DFT results

BiSbS₃, atomically thin sheet, biaxially strained in plane by +2.4% by DFT-PBEsol → lowest ω_opt(Γ) (< 0 if imaginary) 45.27 1/cm
SrFeSnBi (space group I4/mmm) by DFT-PBE (remark: doubtful: it includes the strain energy of another functional's geometry) → formation energy from the elements -0.11 eV atom⁻¹
CuIn (space group Pm3̄m) by MACE-MPA-0 (machine-learned potential) → average volume per atom 17.8 Å³/atom
Co₃Al₂GeO₈ (space group Imm2), uniaxial strain ε = -1.5% along [100] by DFT-HSE06 → net magnetic moment μ 0.21 μB per atom
InAlP2 (space group P-4m2), +1% uniaxial strain along [001] by r2SCAN+rVV10 → ΔE vs. the undeformed cell 0.525 meV/atom, uniaxial stress σ (positive in tension) 0.740 GPa
SnSi₄Ge₅ (space group Cm) by SevenNet-l3i5 (machine-learned potential) → average volume per atom 23.2 Å³/atom
B1 KF by PBE+D3(BJ) (remark: without LO-TO splitting) → highest Γ-point phonon frequency 183 1/cm; vs lab value: highest zone-centre phonon 185.8 cm⁻¹
SrPbAsI (space group R3m) by GLLB-SC → orientationally averaged effective hole mass (harmonic average) 0.739 m₀
In₂O₃ (space group C2/m) by DFT-PBE (remark: doubtful) → avg. NN distance r_NN 2.088 Å, cell parameter a 13.31 Å, unit-cell parameter b 3.425 Å, c 6.548 Å, conventional-cell β 104.5 deg, In-site bond distance averaged over the first neighbor shell 2.160 Å
W₃SeO₁₂ (space group Pmm2) by WC → calculated smallest direct gap 0.862 eV
BaTiO₃ (space group Pm), +1.5% biaxial strain in (001), no Poisson relaxation by GW (G0W0 from PBE) → calculated bandgap 3.22 eV; vs lab value: BaTiO3 (P4mm): band gap 3.3 eV (n-type)
Hf₂ZrSe₆ (space group P3̄1m), at a pressure of 6 GPa by r2SCAN+rVV10 (remark: doubtful: the gap is so narrow that the bands may be crossed or inverted) → calculated smallest direct gap 1.208 eV
BaAl2HfO6 (space group R32) by DFT-PBE → calculated smallest direct gap 3.298 eV
Cr₂O₃ (space group R3̄c) by DFT-PBEsol → maximum atom-resolved spin moment 2.522 μ_B; vs lab value: ordered moment 2.8 μB (for Cr, 4.2 K)
ZrMoMnOs (space group I-4m2) by DFT-PBE → formation energy from the elements -0.05 eV atom⁻¹
zincblende AlP (space group F4̄3m), uniaxial strain ∥ [110]: +1.6%, transverse dimensions constant by GW (G0W0 from PBE) → calculated bandgap 2.26 eV; vs lab value: unstrained AlP (F-43m): band gap 2.5 eV (300 K)
InGaAsBi (space group Pmm2) by DFT-PBE (remark: doubtful) → density of electronic states g(E) within roughly 0.2 eV on either side of the Fermi level 0.102 states/eV per atom
Al₅P₃As₂ (space group R3m) by DFT-PBEsol (remark: doubtful: it includes the strain energy of another functional's geometry) → formation energy from the elements -0.51 eV atom⁻¹
hexagonal CuSe, biaxially strained by +0.8% in the (0001) plane by PET-OMat-S (machine-learned potential) → average volume per atom 20.7 Å³/atom; vs lab value: unstrained CuSe (P63/mmc): volume 19.31 Å³/atom (diffraction)
ScBN2 (space group P-3m1) by rev-vdW-DF2 (remark: doubtful) → formation energy from the elements -0.25 eV atom⁻¹
K₂TaNbO₆ (space group P3̄1c) by PW91 (remark: doubtful: it includes the strain energy of another functional's geometry) → formation energy from the elements -2.71 eV atom⁻¹
ReRu₉ (space group P6̄m2), biaxially strained by +1% in the (0001) plane by GFN1-xTB (tight binding) → ΔE vs. the undeformed cell 4.081 meV/atom, mean biaxial stress (tension positive) 4.215 GPa
LaZn3Si2 (space group P6/mmm) by SevenNet-l3i5 (machine-learned potential) → average volume per atom 18.5 Å³/atom
B20 RuSi by DFT-PBE → lowest ω_opt(Γ) (< 0 if imaginary) 159.4 1/cm
marcasite-type RuP2 (space group Pnnm), +3% uniaxial strain along [100], other dimensions held by DFT-r2SCAN → avg. NN distance r_NN 2.307 Å, minimum distance from Ru to its nearest neighbors 2.374 Å, maximum distance from Ru to its first-shell neighbors 2.402 Å
K₂BrI (space group P4/mmm) by BLYP (remark: without LO-TO splitting) → highest Γ-point phonon frequency 117 1/cm
Ti3MoAl8 (space group Imm2), -1.5% biaxial strain in the (001) plane by DFT-PBEsol → maximum distance from Ti to its first-shell neighbors 3.082 Å, strain along the (001) plane normal 1.137 %
Ni3WO6 (space group R3) by PBE+U → maximum atom-resolved spin moment 1.790 μ_B
CdHg₃S₃Te (space group Pmm2) by MACE-MPA-0 (machine-learned potential) → formation energy from the elements -0.08 eV atom⁻¹
ZrNBr, atomically thin sheet by HSE06@PBE → calculated bandgap 2.85 eV
TaNbW₂Se₈ (space group P6̄m2), uniaxial strain ε = -1% along [112̄0] by DFT-PBE → density of electronic states g(E) within roughly 0.4 eV on either side of the Fermi level 0.367 states/eV per atom
Al3InSb2As2 (space group Pmm2) by PBE+D3 → polycrystalline longitudinal elastic wave velocity v_l 4.706 km s⁻¹, speed of sound (shear waves, polycrystal) 2.665 km s⁻¹, elastic-constant Debye temperature T_D 291.3 K